Benchmark for Y3GaS6 (Cmc21)

Band gap: calculated: TASK 3.27 eV; r²SCAN+rVV10 2.44 eV; DD-r²SCANH with spin-orbit coupling 3.53 eV; AM05 1.99 eV; GW (G0W0@r²SCAN) 3.59 eV; Hartree-Fock 9.52 eV; optB86b-vdW 2.08 eV; GLLB-SC 3.84 eV; hybrid DFT (HSE06) 3.09 eV; DFT-PBEsol 1.91 eV; G0W0 with spin-orbit coupling 3.54 eV; DFT (r2SCAN) 2.50 eV | lab: 2.88 eV (powder, optical absorption edge)